Simulation summary

[r2SCAN meta-GGA] wurtzite-stannite Cu₂CdSiSe₄, Te_Cu, 1 in every 8 substituted (remark: doubtful): calculated max. energy gap near E_F = 0.544 eV
[MACE-MPA-0 (machine-learned potential)] tetragonal MgPtIn₄(100) surface (I4/mcm), 10.3 Å thick film: surface energy per unit area = 0.53 J m-2
[r2SCAN+rVV10] monoclinic Ru₂RhCo₃Al₆ (Pm), Al_Ru (q = 0) (site 1 of 2), cell size N_atoms = 36: N(E) within ~0.4 eV of E_F = 0.290 states/eV per atom
[HSEsol] monoclinic La₃Ag₄Sn₂Ge₂(110) surface (C2/m), 6.5 Å thick film: calculated E_gap = 0.00 eV
[HSE06 hybrid DFT] rhombohedral YRhAl₄Ge₂ (R-3m), Vac_Ge (q = 0), cell size N_atoms = 32: N(E) within ~0.4 eV of E_F = 0.238 states/eV per atom
[HSE06 hybrid DFT] Rb2PbZnF6 (Fm-3m): calculated max. energy gap near E_F = 5.473 eV, calculated electronic gap between occupied and empty levels = 5.473 eV
[HSEsol] hexagonal close-packed Ag, Mn_Ag, 1 in every 36 substituted (remark: doubtful): total magnetization of the cell = 4.83 μ_B
[r2SCAN meta-GGA] monoclinic Ca₅Al₄ (C2/m), Si_Al (next to 1 Al), 1 in every 16 substituted: cell length a = 11.07 Å, lattice parameter b = 4.795 Å, unit-cell edge length c = 10.78 Å, mean nearest-neighbor distance d_NN of the dopant site = 2.540 Å, volume change per atom = -0.969 %
[DFT (PBEsol)] tetragonal HfS(110) surface (I4₁md), 13.1 Å thick film: surface energy per unit area = 1.85 J m-2
[EAM (force field)] monoclinic Ag₄PtCu₃ (C2/m): transverse elastic wave velocity in the polycrystal = 1.930 km s⁻¹, Debye temperature from elastic constants = 262.7 K
[DFT (PBEsol)] tetragonal FrNaH₂ (P4/nmm), Vac_Na (q = 0), 32-atom supercell, referenced to the pure elements (remark: doubtful: the cell's symmetry or starting geometry may have kept it from a lower structure): defect formation energy = 2.62 eV
[EAM (force field)] tetragonal Fe₅Co₄(110) surface (I4/mmm), 11.9 Å thick film: surface energy per unit area = 1.69 J m-2
[MACE-MPA-0 (machine-learned potential)] Ag3PtF7 (Cm), neutral Pt interstitial, 33-atom cell, from the pure elements: defect formation energy = 1.95 eV
[DFT (PBEsol)] rhombohedral Sc₄IrPt₂Zn (R-3m), Sc_Pt (q = 0), cell size N_atoms = 32: N(E) within ~0.4 eV of E_F = 0.709 states/eV per atom
[MACE-MPA-0 (machine-learned potential)] cubic Cr₃Si (Pm-3n), As_Cr, 1 in every 24 substituted: energy of substitution = 1.78 eV
[HSE06 hybrid DFT] rhombohedral Zn₈SSe₇ (R3m), S_Se (q = 0) (site 1 of 7), cell size N_atoms = 48: calculated max. energy gap near E_F = 2.347 eV, calculated electronic gap between occupied and empty levels = 2.347 eV
[MACE-MPA-0 (machine-learned potential)] BaSr2CrF8 (P-1): average volume per atom = 17.6 Å³ per atom
[DFT-LDA] rhombohedral Mg₂Zn₃Se₂Te₃(11-20) surface (R3m), 8.5 Å thick film: conduction band minimum below the vacuum level = 3.72 eV
[HSE06+D3] monoclinic Hf₃PtSe₈ (C2/m), nanosheet, 2-layer slab: conduction band minimum below the vacuum level = 4.67 eV
[MVS] rhombohedral SiSbSe₃ (R-3), nanosheet, layer count 1: VBM depth below vacuum = 5.71 eV
[r2SCAN meta-GGA] tetragonal Cs₂AgBiBr₆ (I4/mmm): cell length a = 8.019 Å, unit-cell edge length c = 11.34 Å
[PET-OMat-S (machine-learned potential)] orthorhombic FeAl₆ (Cmcm), Ni_Fe, 1 in every 4 substituted: energy of substitution = 0.18 eV
[r2SCAN meta-GGA] tetragonal TaNb₉(101) surface (P4/mmm), 12.8 Å thick film: calculated E_gap = 0.00 eV
[r2SCAN meta-GGA] rhombohedral NiAgF₂(11-20) surface (R-3m), 8.7 Å thick film: magnetic moment = 0.47 μ_B/atom
[BLYP] α-TiCr₂, Sb_Cr, 1 in every 16 substituted (remark: doubtful: it includes the strain energy of another functional's geometry): energy of substitution = 1.01 eV
[DFT (PBEsol)] trigonal NiAuSnBi(11-20) surface (P3m1), 6.3 Å thick film: N(E) within ~0.2 eV of E_F = 0.697 states/eV per atom
[HSE06+D3] Ga2SeS (Pmn21), sheet, 1 layer: VBM depth below vacuum = 6.53 eV
[MS-B86bl] trigonal Ag₂Cu (P3m1), Cd_Ag (site 3 of 6), 1 in every 24 substituted: N(E) within ~0.4 eV of E_F = 0.272 states/eV per atom
[TM] alpha-SnO (P4/nmm) (remark: doubtful: the result may owe much to the strain of another method's geometry): calculated E_gap = 0.00 eV; vs experiment: band gap = 0.7 eV
[HSE06 hybrid DFT] Ti5PdSb2 (I4/mcm): calculated E_gap = 0.00 eV
[DFT-LDA] RuIr3 (P63/mmc), Ni substituting for Ir, 1 in 18: N(E) within ~0.4 eV of E_F = 1.115 states/eV per atom
[DFT (PBEsol)] MoCr₈, (101) surface slab, thickness ≈ 8 Å, indexed as {310} in the underlying cubic cell, W substituted for the outermost Cr: calculated E_gap = 0.00 eV